First-principles data

Task: estimate the PBE+D3(BJ) result for ZrPtS4 (space group P2/m).
Answer: formation energy -1.0 eV atom⁻¹

Q: What does DFT-PBE give for the Y-Co-Ni compound Y₃Co₂Ni₇ (space group R-3m)?
A: The formation energy is -0.3 eV atom⁻¹.

Q: What does r²SCAN+rVV10 give for B20-type MnGe (remark: doubtful: it includes the strain energy of another functional's geometry)?
A: The formation energy is -0.1 eV atom⁻¹.

Q: What does DFT-PBE give for B₂NP (space group P3m1)?
A: The formation energy is -0.2 eV atom⁻¹.

Q: What does r²SCAN+D3(BJ) give for a two-dimensional crystal of calcium zinc chloride (CaZnCl₄) (remark: doubtful: it includes the strain energy of another functional's geometry)?
A: The formation energy is -2.0 eV atom⁻¹.

Q: What does DFT-PBE give for magnesium zirconium oxide (MgZr₂O₅) (space group Cmcm)?
A: The formation energy is -3.3 eV atom⁻¹.

Q: What does DFT-PBEsol give for CsCrP₂Se₇ (space group C2) (remark: doubtful: it includes the strain energy of another functional's geometry)?
A: The formation energy is -0.4 eV atom⁻¹.

Q: What does DFT-PBE give for SnCO₄ (space group I-4)?
A: The formation energy is -1.2 eV atom⁻¹.

Q: What does SevenNet-l3i5 (machine-learned potential) give for MgPb₂TeO₆ (space group Fm-3m)?
A: The formation energy is -1.4 eV atom⁻¹.

Q: What does vdW-DF give for MoPt2-type VPt₂ (remark: doubtful: it includes the strain energy of another functional's geometry)?
A: The formation energy is -0.5 eV atom⁻¹.
Experimentally, it has a formation enthalpy of -111.6 kJ/mol (direct synthesis calorimetry at 1473 K).

Q: What does PBE+U give for europium indium silicide (Eu₂InSi₂) (space group P4/mbm)?
A: The formation energy is -0.4 eV atom⁻¹.

Task: estimate the DFT-PBEsol result for the Ag-Cu-Sn compound AgCuSn₂ (space group P-3m1).
Answer: formation energy 0.0 eV atom⁻¹

Q: What does WC give for HfZrNb2O8 (space group C2/m) (remark: doubtful: it includes the strain energy of another functional's geometry)?
A: The formation energy is -3.1 eV atom⁻¹.

Task: estimate the SevenNet-0 (machine-learned potential) result for gallium cadmium tin oxide (Ga₂Cd₃SnO₈) (space group Cm).
Answer: formation energy -1.3 eV atom⁻¹

Q: What does DFT-PBEsol give for the Sm-La compound SmLa (space group Pm-3m)?
A: The formation energy is 0.1 eV atom⁻¹.

Q: What does DFT-PBE give for lead zirconium hafnium oxide (Pb₃ZrHf₂O₉) (space group Cm) (remark: doubtful: it includes the strain energy of another functional's geometry)?
A: The formation energy is -2.6 eV atom⁻¹.

Q: What does PET-OMat-S (machine-learned potential) give for Sn₂CSi₅ (space group Pm)?
A: The formation energy is 0.3 eV atom⁻¹.

Q: What does DFT-PBE give for ilmenite ZnSnO₃?
A: The formation energy is -1.4 eV atom⁻¹.

Q: What does PET-OMAD-S (machine-learned potential) give for In2Ga2AlSb5 (space group C2221)?
A: The formation energy is -0.1 eV atom⁻¹.

Task: estimate the DFT-r2SCAN result for copper zinc oxide (CuZnO₂) (space group P-4m2).
Answer: formation energy -1.0 eV atom⁻¹

Q: What does DFT-PBE give for C14 Fe₂W (remark: doubtful)?
A: The formation energy is 0.0 eV atom⁻¹.

Task: estimate the rSCAN result for lead hafnium oxide (PbHfO₃) (space group P4mm).
Answer: formation energy -2.9 eV atom⁻¹

Q: What does RPBE give for the Ag-Cu-Sn compound AgCu₅Sn₂ (space group Amm2) (remark: doubtful: it includes the strain energy of another functional's geometry)?
A: The formation energy is 0.0 eV atom⁻¹.

Task: estimate the SevenNet-l3i5 (machine-learned potential) result for ordered Cd₀.₂Hg₀.₈S (space group Imm2).
Answer: formation energy -0.2 eV atom⁻¹